Calculations on RbTl₂NbSe₄ in I4̄2m, tetragonal with MACE-MPA-0 (machine-learned potential) (remark: without LO-TO splitting) yield an ω_max(Γ) of 288 cm-1.
Calculations on Ba₂PI in R3m, rhombohedral with PET-OMAD-S (machine-learned potential) yield a C44 of 11.63 GPa, an isotropic Poisson ratio (VRH) of 0.290, a polycrystalline P-wave velocity of 2.937 km/s, a polycrystalline shear wave velocity of 1.598 km/s and a ΘD (elastic) of 156.5 K.
With HSE06 hybrid DFT, we obtain for Rb2HfCl2I4 in C2/m a theoretical smallest direct gap of 3.428 eV.
Calculations on InAl₅As₆ in C222, orthorhombic with DFT (PBEsol) yield a lowest zone-center optical phonon frequency (negative if imaginary) of 64.59 cm-1, an ε∞ (isotropic average) of 10.17, a κl,avg (300 K) of 23.13 W/(m·K), a directionally averaged lattice thermal conductivity at room temperature without isotope scattering of 23.16 W/(m·K) and a polarization-averaged long-wavelength refractive index of 3.189.
With optPBE-vdW, we obtain for Ta2WNb2C5 in P3m1 a heat of formation of -0.25 eV atom⁻¹.
Experimentally, unstrained NbN (phase not stated) has a band gap of 0 eV (a metal, no gap). Calculations on WC-type niobium nitride in P6̄m2, hexagonal (-3% biaxial (101̄0) strain at constant perpendicular cell length) with HSE06 hybrid DFT yield a theoretical band gap Eg of 0.00 eV.
With HSE06+BSE, we obtain for PbSi4C5 in I-4 a refractive index at λ = 589 nm from the Bethe–Salpeter equation of 2.986.
As measured, unstrained ZrO2 (monoclinic, P21/c) has a smallest direct gap of 5.3 eV (electron energy loss spectroscopy). With DFT-LDA, we obtain for rutile-type zirconia in P4₂/mnm, tetragonal (+1% isotropic strain within the (001) plane) a theoretical smallest direct gap of 3.487 eV.
Calculations on YbWO₄ in Cmmm, orthorhombic with DFT (PBEsol) (remark: doubtful) yield a volumetric mass density of 9.179 g/cm^3, a mean distance to the closest neighbouring atom of 1.978 Å and a c of 3.105 Å.
Calculations on TaCoGe in P4/nmm, tetragonal (-0.75% axial strain in the [001] direction) with r2SCAN meta-GGA yield a N(E) within ~0.2 eV of EF of 0.360 states/eV per atom, an elastic strain energy of 0.744 meV atom⁻¹ and a longitudinal stress in uniaxial tension (+) or compression (−) of -2.291 GPa.
Calculations on cubic Mn₂FeGa with PET-OMat-S (machine-learned potential) yield a lowest zone-center optical phonon frequency (negative if imaginary) of 198.7 cm-1.
With Stillinger-Weber (force field), we obtain for Cd₃HgSTe₃ in Pm, monoclinic (P = 1.5 GPa) a lowest zone-center optical phonon frequency (negative if imaginary) of 45.36 cm-1.